[DFT (r2SCAN)] Li3ClI2 [Imm2], tellurium substituting for iodine, on 1 of 10 sublattice sites: total magnetization of the cell = 1 μ_B, largest single-site spin moment (m_max) = 0.478 μ_B
[DFT-PBEsol] LiNbO3-type magnesium titanate [R3c] (remark: without LO-TO splitting): highest optical phonon frequency at Γ = 782 cm-1 [observed: MgTiO3 (R-3): highest zone-centre phonon 714 cm⁻¹ (powder, 293 K, Raman spectroscopy)]
[DFT (LDA)] ScSnTe [P4/nmm], (101) surface, film thickness 11.1 Å (remark: doubtful): average DOS within approximately ±0.2 eV of the Fermi level = 0.611 states/eV per atom
[DFT-PBEsol] Pt6ZnSb [P4/mmm], neutral Pt vacancy (next to 8 Pt, 2 Sb and 2 Zn), 32-atom cell: average DOS within approximately ±0.4 eV of the Fermi level = 0.491 states/eV per atom
[PBEsol+D3(BJ)] Mg4CuZn [I422] (remark: doubtful: it includes the strain energy of another functional's geometry): formation enthalpy = -0.07 eV/atom
[hybrid DFT (HSE06)] Sb2Te3, Pb substituting for Sb in a sheet, 25% Pb (remark: doubtful): WF = 5.23 eV
[WC] SnGeSi4N8 [Pm]: computed widest gap in the density of states around EF = 2.737 eV, computed occupied-unoccupied gap = 2.737 eV
[r²SCAN-L] Ba2ScPd4Sb3 [P-4m2] (remark: doubtful: it includes the strain energy of another functional's geometry): formation enthalpy = -0.85 eV/atom
[DFT (r2SCAN)] Ni5Cu [P4/mmm], (110) surface, film thickness 5.2 Å (remark: doubtful): net magnetization = 0.65 Bohr magnetons per atom
[MACE-MPA-0 (machine-learned potential)] CuAgB2S4 [I-4]: K0 = 99 GPa
[r²SCAN+SOC] CuNi5Te8 [I-4m2], zinc substituting for nickel (4-fold site), on 1 of 10 sublattice sites: average DOS within approximately ±0.4 eV of the Fermi level = 0.608 states/eV per atom
[MGGAC] V3Mo2 [R-3m], neutral vanadium-on-molybdenum antisite, supercell size: 35 atoms: average DOS within approximately ±0.4 eV of the Fermi level = 0.975 states/eV per atom
[DFT-PBEsol] SnSi3C [R3m], (11-20) surface, 5.5 Å film: E_surf = 0.85 J/m²
[DD-r²SCANH] RbCl2 [I4/mmm], selenium substituting for chlorine (6-fold site), on 1 of 20 sublattice sites (remark: doubtful): computed widest gap in the density of states around EF = 2.744 eV
[DFT (r2SCAN)] Ag2Cu7 [Immm], (110) surface, film thickness 4.2 Å (remark: doubtful): average DOS within approximately ±0.2 eV of the Fermi level = 0.315 states/eV per atom
[DFT (r2SCAN)] Ti3In, slab cut parallel to the (001) plane, ~10 Å thick ({10-10} of the parent hexagonal lattice), outermost In replaced by Al: WF = 4.05 eV